DFT results

- GeBiSe$_3$ (R$\bar{3}$, #148): PET-OMAD-S+D3(BJ) (machine-learned potential) formation energy per atom -0.31 eV atom⁻¹
- MgHgSi2As4 (Ama2): PBEsol formation energy per atom -0.06 eV atom⁻¹
- TiZnSn (P6$_3$/mmc, #194): LDA net magnetization 0.12 μB/atom
- Sc$_2$Fe$_2$CoAl (C2/m, #12): PBEsol volume 14.1 Å3/atom
- Al2 Rh5 U1 (I4/mmm, tetragonal): r²SCAN-L (remark: doubtful: it includes the strain energy of another functional's geometry) formation energy per atom -0.82 eV atom⁻¹
- BaLu$_2$O$_4$ (Fd$\bar{3}$m, #227): r2SCAN volume 16.8 Å3/atom
- C2H6N10O2 (P-1), at 6 GPa: rVV10 lowest q = 0 optical phonon frequency ν$_{opt}$ (minus sign if imaginary) 72.38 cm-1
- Ca$_3$MgFe$_2$O$_9$ (P$\bar{3}$m1, #164): TASK largest single-site spin moment (m$_{max}$) 2.689 μB
- Ni$_5$Ag$_4$ (I4/mmm, #139), with the lattice vectors of Pd$_5$Ag$_4$: r2SCAN net magnetization 0.39 μB/atom
- La2CuSi2 (C2/m): PBEsol avg. NN distance at the Cu site (3 neighbors) 2.401 Å
- NaMnAs$_2$ (I4/mmm, #139), P = 1.5 GPa: GAM net magnetization 0.00 μB/atom
- KAlSe$_2$ (I4/mcm, #140), ε$_{biax}$ = -1.2% in the (001) plane: PBEsol theoretical minimum direct band gap 2.897 eV
- ScBiO4 (Cmmm), at 6 GPa: GLLB-SC harmonic mean of the directional hole effective masses 1.753 m_0
- CuV$_2$Si$_2$ (P4/mbm, #127): r2SCAN volume 12.8 Å3/atom
- AuPt$_5$ (C2/m, #12), P = 16 GPa: HSE06 mean density of states in a window of roughly ±0.2 eV centred on E$_F$ 0.977 states/eV per atom
- TaSn (F$\bar{4}$3m, #216): WC mean density of states in a window of roughly ±0.2 eV centred on E$_F$ 1.139 states/eV per atom, average v$_F$ 2.900 10⁵ m/s
- Mg3La3Pt2Li (P-62m): PET-OMat-S (machine-learned potential) lowest q = 0 optical phonon frequency ν$_{opt}$ (minus sign if imaginary) 61.73 cm-1
- CsKIn$_2$F$_6$ (R3, #146), ε$_{biax}$ = +1.6% in the (10$\bar{1}$0) plane: PBEsol (remark: doubtful) electron effective mass m* 0.66 m_0
- ytterbium(II) bromide (Pnnm, #58): PBEsol (remark: doubtful: two programs disagree under PBEsol) volume 30.7 Å3/atom [lab value: volume 33.46 Å³/atom (diffraction)]
- CoPtFe$_6$ (P$\bar{6}$m2, #187): rev-vdW-DF2 (remark: not the ground state) theoretical VBM–CBM gap 0.00 eV
- SiGeO$_4$ (Cmmm, #65): mBJ electron effective mass m* 0.40 m_0
- Ga$_2$Al$_2$N$_3$P (Cm, #8), +1% strain applied along the [001] axis: optB88-vdW mean density of states in a window of roughly ±0.2 eV centred on E$_F$ 0.034 states/eV per atom
- Mn$_4$GaAlN$_2$ (P$\bar{6}$m2, #187), with the lattice vectors of Ti$_4$GaAlN$_2$: HSE06 theoretical VBM–CBM gap 0.00 eV
- Ba2HfO4 (I4/mmm): HSE06 theoretical minimum direct band gap 5.064 eV, Voigt–Reuss–Hill shear modulus 63.04 GPa, Hill-averaged Young's modulus 160.7 GPa, C11 239.8 GPa, C12 57.66 GPa, C13 69.56 GPa
- Cs$_3$RbSe$_2$ (P$\bar{4}$m2, #115): TASK theoretical VBM–CBM gap 4.18 eV
- Bi$_2$S$_2$Se (Pnnm, #58): LDA (remark: doubtful) harmonic mean of the directional hole effective masses 0.214 m_0
- α-yttrium disilicate (P$\bar{1}$, #2), -0.5% strain applied along the [001] axis: B3PW91 theoretical VBM–CBM gap 6.84 eV
- Ba$_4$Nb$_2$O$_9$ (P6$_3$/m, #176): HSE06 theoretical VBM–CBM gap 5.24 eV
- HfTaF$_6$ (Fm$\bar{3}$m, #225): r2SCAN (remark: doubtful: a missing or small moment may come from starting with too little spin, or none) volume 17.5 Å3/atom
- Fe3Co4Sn2 (P-3m1): PBEsol length of lattice vector a 4.129 Å, c lattice constant 7.711 Å, density ρ 9.346 g/cc, mean nearest-neighbor separation 2.513 Å
- TiVGe (I4/mmm), +6.75% shear strain between [100] and [001]: WC mean density of states in a window of roughly ±0.2 eV centred on E$_F$ 0.610 states/eV per atom
- Ca3 Ce1 Pd4 (P4/mmm, tetragonal): MACE-MPA-0 (machine-learned potential) volume 22.4 Å3/atom